Calculated properties

We ran DFT-r2SCAN on AlRu₂O₆ (P321) and found that its density is 6.11 g/cm³, its decomposition energy (negative if stable) is 23 meV atom⁻¹, its cohesive energy Ec is 5.39 eV/atom and its DOS at the Fermi level is 0.17 per eV per atom.
When GaAlO₃ (R32) is calculated with DFT-r2SCAN, the average volume per atom is 9.1 Å³ per atom.
When PtS (P4₂/m) is calculated with r2SCAN+rVV10, the density is 11.08 g/cm³, the decomposition energy (negative if stable) is 15 meV atom⁻¹ and the cohesive energy Ec is 5.10 eV/atom. In experiments on PtS (P42/mmc), the cohesive energy is 4.83 eV per atom. In experiments on PtS (cooperite, P42/mmc), the density is 10.292 g/cm³ (from unit cell).
We ran vdW-DF-cx on 1T-VTe2 (P-3m1) and found that its average volume per atom is 24.1 Å³ per atom. As measured, VTe2 (C2/m) has a volume of 24.47 Å³/atom (diffraction).
When NbNi4 (Imma) is calculated with DFT-r2SCAN, the bulk modulus B is 227 GPa.
We ran HSE06+D3 on SiS₂ (P4₂/nmc) and found that its formation enthalpy is -0.70 eV/atom. Experimentally, SiS2 (Ibam) has a formation enthalpy of -250.6 kJ/mol (298 K).
We ran DFT-r2SCAN on ZrZn3 (P63/mmc) and found that its bulk modulus B is 112 GPa.
We ran DFT-r2SCAN on Sc₅Si₃ (P6₃/mcm) (NM calculation) and found that its formation enthalpy is -0.81 eV/atom. Experiment gives Sc5Si3 (P63/mcm) a formation enthalpy of -719.1 kJ/mol (solute-solvent drop calorimetry at 1473 K).
When ScCrTeO₆ (P321) is calculated with DFT-HSE06, the calculated direct band gap is 4.46 eV.
When Li₃Sb (Fm-3m) (NM calculation) is calculated with r2SCAN+rVV10, the formation enthalpy is -0.72 eV/atom.
We ran DFT-r2SCAN on a (021) slab of CaHf₃N₄ (Cmmm) (remark: on (021), O next to Hf, H to N) and found that its r2SCAN energy of H₂O fragments coadsorbed on neighboring sites is -1.52 eV.
We ran G0W0 with spin-orbit coupling on Ba₂TaN₃ (C2/c) and found that its calculated bandgap energy is 3.13 eV.
When Zn₈MoP₈Se₇S₁₆ (Cm) is calculated with G0W0 with spin-orbit coupling, the calculated bandgap energy is 1.16 eV.
When BaW₂O₆(TeO₃) (Pnma) is calculated with HSEsol, the average volume per atom is 14.4 Å³ per atom. Measurements on BaW2O6(TeO3) (Pnma) find a volume of 14.80 Å³/atom (296 K, diffraction).
When a (150) slab of CaAu₂Si (Cmcm) is calculated with DFT-r2SCAN, the γ_surf is 0.78 J/m².
We ran r2SCAN+rVV10 on MnGe2Se4 (R-3m) and found that its bulk modulus B is 42 GPa.
We ran r2SCAN+U on Tl₂Mn₃F₈ (Cmmm) and found that its formation enthalpy is -2.65 eV/atom.
When CuInS2 (Pna21) is calculated with DFT-HSE06, the calculated bandgap energy is 1.34 eV. Measurements on CuInS2 (tetragonal, I-42d) find a band gap of 1.5 eV (direct).
When a (10-12) slab of niccolite (NiAs) (NM calculation) is calculated with r2SCAN+rVV10, the γ_surf is 1.24 J/m².
We ran DFT-r2SCAN on a (102) slab of L10 PtZn and found that its work function Φ is 4.58 eV.
When B1 SrO is calculated with DD-RSH-CAM, the calculated band gap energy Eg from DD-RSH-CAM is 6.39 eV. In the lab, it shows a band gap of 5.8 eV.
When Ni₂ZnP (Pnma) is calculated with DFT-r2SCAN, the bulk modulus B is 163 GPa.
When Ti₆Ga₂N (P4/mmm) is calculated with DFT-r2SCAN, the net magnetic moment μ is 0.00 μ_B/atom.
When Cs₂Ag₂TiS₄ (P4₂/mcm) is calculated with DFT-r2SCAN, the calculated direct band gap is 2.11 eV.